Simulation summary

r²SCAN+rVV10 predicts that Ag2Al (Cmcm) has a magnetic moment per atom of 0.00 μB/atom. Boltzmann equation in r²SCAN predicts that CdMnS2 (P3m1) (temperature: 300) (remark: without scattering by spins) has an average lattice thermal conductivity at 300 K from the Boltzmann transport equation with r2SCAN of 8.35 W/(m K), a lowest directional κL at 300 K (r2SCAN) of 5.99 W/(m K) and a r2SCAN anisotropy ratio (max/min) of the lattice thermal conductivity κL at 300 K of 1.6. r²SCAN, at 300 K with vibrations predicts that BeSiO3 (Ibam) has a mean atomic volume at T = 300 K (r²SCAN, lattice vibrations included) of 10.65 Å^3/atom. PBEsol predicts that Fe2B5C7 (Amm2) has a magnetic moment per atom of 0.00 μB/atom. r²SCAN+U predicts that FeF3 (ferric fluoride) (Pm-3m) has a bulk elastic modulus of 115 GPa. In experiments on FeF3 (R-3c), the bulk modulus is 12 GPa (powder, high-pressure energy-dispersive X-ray diffraction). r²SCAN+rVV10 gives RhIrSe3 (R3c) a theoretical density of 9.38 g/cm³, an energy above the convex hull of competing phases of 32 meV per atom and a cohesive energy of the solid of 4.72 eV atom⁻¹. r²SCAN+rVV10 predicts that Cu2MgTe2(11-20) surface (R-3m) has a specific surface energy of 0.43 J/m². r2SCAN gives Zr3B4Se (P-6m2) (spin-orbit: if heavy) a ρ(300 K) for 8 nm × 8 nm wire (r2SCAN, SOC-corrected where applicable) of 38.7 μΩ·cm. optB86b-vdW gives Cs6SBr (C2/m) an E_form of -0.84 eV atom⁻¹. HSEsol predicts that Be3AlAsTe3 (Pmn2_1) has an E_form of -0.47 eV atom⁻¹. r2SCAN predicts that rutile HfO2 (P42/mnm) has a fraction of the positive contribution to thermal expansion canceled by modes with negative Grüneisen parameters at 300 K (r2SCAN) of 27 % and a mean linear thermal expansion coefficient at 300 K within the full quasi-harmonic approximation (r2SCAN) of 2.8 ×10⁻⁶ K⁻¹. Experimentally, HfO2 (phase not stated) has a linear thermal expansion coefficient of 6.5 10⁻⁶/K (technical insulator ceramic). Boltzmann equation in r²SCAN+rVV10 gives ZnSi2S (R3m) (temperature: 300) an average κ_lat (r2SCAN+vdW, 300 K) of 21.3 W/(m K), a κ_lat along the lowest-conductivity axis (T = 300 K, BTE, r²SCAN) of 18.59 W/(m K), a ratio of κL in the most conductive direction to that in the least conductive at 300 K (Boltzmann transport, r²SCAN) of 1.21, a ⟨Γ/ω⟩ (phonon BTE, r2SCAN, 300 K) of 0.86 % and a fractional contribution of intermode tunnelling to κph at T = 300 K from the phonon Boltzmann equation in r2SCAN of 0.38 %. DD-RSH-CAM with spin-orbit coupling gives chalcopyrite AISe a computed difference between the lowest direct and fundamental band gaps (E_dir − Eg) in DD-RSH-CAM of 0.00 eV. r2SCAN gives ZnSc8Hf4Zr2N15(001) surface (I4/m) a specific surface energy of 1.47 J/m². r2SCAN predicts that Sr2HgSn (Fm-3m) has a magnetic moment per atom of 0.00 μB/atom. r²SCAN+rVV10 gives CuSiPS (R3m) an E_form of -0.42 eV atom⁻¹. r2SCAN predicts that Fe2SiS4 (iron thiosilicate) (P-42m) has a theoretical density of 3.18 g/cm³, an energy above the convex hull of competing phases of 19 meV per atom and a cohesive energy of the solid of 4.31 eV atom⁻¹. r2SCAN gives ScZrMoTc3 (R3m) a bulk elastic modulus of 206 GPa. HSE06 predicts that SrPbLa2Ga2O8 (P2_1) (temperature: 300) has a HSE06 lattice thermal conductivity along the most conductive direction at 300 K of 1.16 W/(m K), a κL,avg (300 K, isotopically pure, BTE, HSE06) of 1.13 W/(m K), a four-phonon scattering fraction for heat-carrying phonons at 300 K (BTE, HSE06) of 12.9 %, a phonon mean free path at which the normalized cumulative κL reaches 0.5 (BTE with HSE06, T = 300 K) of 15.5 nm, a lattice thermal conductivity along the a axis at 300 K from the Boltzmann transport equation with HSE06 of 1.11 W/(m K) and a lattice thermal conductivity along the b axis at 300 K from the Boltzmann transport equation with HSE06 of 1.13 W/(m K). BSE on r²SCAN predicts that PHF4 (tetrafluorophosphorane) (Pbcm) has a P K-edge XLD of 1.30 Mb and a BSE depth of the lowest-energy P K-edge XAS peak below the CBM of 6.2 eV. r2SCAN predicts that YNiAlSi (Cmcm) has an E_form of -0.78 eV atom⁻¹. Boltzmann equation in r²SCAN gives MgZnO2 (P3m1) (temperature: 300, grain: 20) an average lattice thermal conductivity at 300 K from the Boltzmann transport equation with r2SCAN of 45.83 W/(m K), a κ_lat along the lowest-conductivity axis (T = 300 K, BTE, r²SCAN) of 35.41 W/(m K), a ratio of κL in the most conductive direction to that in the least conductive at 300 K (Boltzmann transport, r²SCAN) of 1.44, a ⟨Γ/ω⟩ (phonon BTE, r2SCAN, 300 K) of 0.86 %, a fractional contribution of intermode tunnelling to κph at T = 300 K from the phonon Boltzmann equation in r2SCAN of 0.24 % and an average lattice thermal conductivity at 300 K for a grain size of 20 nm (r2SCAN) of 12.4 W/(m K). r2SCAN predicts that Al2(CN2)3 (R-3c) has an aa component of the lattice thermal conductivity tensor at 300 K (BTE with r2SCAN force constants) of 12.59 W/(m K), a lattice contribution to the thermal conductivity along b at 300 K (Boltzmann transport, r2SCAN meta-GGA) of 12.59 W/(m K), a phonon thermal conductivity along the c axis at 300 K from r2SCAN Boltzmann transport calculations of 18.84 W/(m K), a r2SCAN BTE mean free path Λ50 at 50% thermal conductivity accumulation at 300 K of 28.8 nm, a Tr(κL)/3 of the isotopically pure material at 300 K (BTE, r2SCAN functional) of 14.69 W/(m K) and a 4-phonon to total scattering rate ratio for heat-carrying modes (phonon BTE, r2SCAN, 300 K) of 14.8 %. r2SCAN gives Fe4Ni3Cu (I4/mmm) a magnetic moment per atom of 1.69 μB/atom.